First-principles data

PtLaGe₂ (Cmcm, no. 63)
functional: DFT (r2SCAN)
density: 9.400 g cm⁻³
mean nearest-neighbor separation: 2.691 Å
cell parameter a: 4.426 Å
unit-cell parameter b: 17.26 Å
c-axis lattice parameter: 4.433 Å
Ge–neighbour distance averaged over the 3 closest atoms: 2.524 Å
observed: a = 4.377, b = 17.186, c = 4.394 Å (X-ray diffraction, on the paper's own axes)